Crystal	Symmetry	Case	Method	Remark	Result	measured
Zr$_{6}$CN$_{5}$	P$\bar{3}$m1, no. 164	-	PBEsol	-	density of electronic states g(E) within roughly 0.4 eV on either side of the Fermi level 0.300 states/eV per atom	-
ZrHf$_{2}$S$_{6}$	P$\bar{3}$m1, no. 164	P atom occupying a S lattice site (site 2 of 3), 1 in every 24 substituted	PBE+D3(BJ)	-	unit-cell parameter a 3.610 Å; cell length c 17.01 Å; avg. dopant–NN distance (3 neighbors) 2.562 Å; volume change per atom -1.315 %	-
AlB$_{2}$N$_{3}$	Imm2, no. 44	(100) slab, film 5.5 angstroms in thickness	PET-OMAD-S+D3(BJ) (machine-learned potential)	-	surface energy γ 2.29 J m-2	-
Ge$_{3}$Si	C2/m, no. 12	(100) slab, d$_{slab}$ = 19.5 Å, hydrogen termination	vdW-DF	-	calculated VBM–CBM gap 0.78 eV	-
β-GaS	P63/mmc	sheet, 2 layers	PBE+D3(BJ)	-	reciprocal of the direction-averaged inverse hole effective mass 3.343 m_0	-
NiCoIrSi6	Imm2	-	PBEsol	-	formation energy per atom -0.54 eV/atom	-
Sb2SeTe2	R3m	sheet, 3 layers	HSE06@PBE	doubtful	valence band maximum below the vacuum level 5.29 eV	-
BiSeI	Pnma	(010) surface, 8.5 Å film	PBEsol	-	valence band maximum below the vacuum level 5.87 eV	BiSeI (Pnma): ionisation energy 6.3 eV (approximate, BiOI contamination on sample surface)
Ti3Sn	Cmcm	(001) surface, 4.7 Å film	PBEsol	-	density of electronic states g(E) within roughly 0.2 eV on either side of the Fermi level 1.919 states/eV per atom	-
D022 Pd$_{3}$Ta	I4/mmm, no. 139	-	SevenNet-0 (machine-learned potential)	-	formation energy per atom -0.47 eV/atom	formation enthalpy -144.4 kJ/mol (direct synthesis calorimetry at 1473 K)
Rb$_{2}$ClI	P4/mmm, no. 123	(110) slab, film 14.6 angstroms in thickness	PBE+D3(BJ)	-	valence band maximum below the vacuum level 5.13 eV	-
S1 Se1 Te2 Zn4	P3m1	-	Stillinger-Weber (force field)	-	lowest q = 0 optical phonon frequency ν$_{opt}$ (minus sign if imaginary) 49.29 cm-1	-
SnO2	P3121	(0001) surface, 8.5 Å film	HSE06@PBE	-	calculated VBM–CBM gap 3.31 eV	bulk SnO2 (P42/mnm): band gap 3.47 eV (298 K)
Bi1 F6 K1	Ia-3	-	PBE	-	formation energy per atom -2.22 eV/atom	-
tetragonal LaC$_{2}$	-	(110) slab, film 14.0 angstroms in thickness	LDA	-	density of electronic states g(E) within roughly 0.2 eV on either side of the Fermi level 0.281 states/eV per atom	-
rutile-type SiO$_{2}$	-	(110) slab, film 12.0 angstroms in thickness	LDA	-	valence band maximum below the vacuum level 8.29 eV	SiO2 (amorphous): ionisation energy 9.4 eV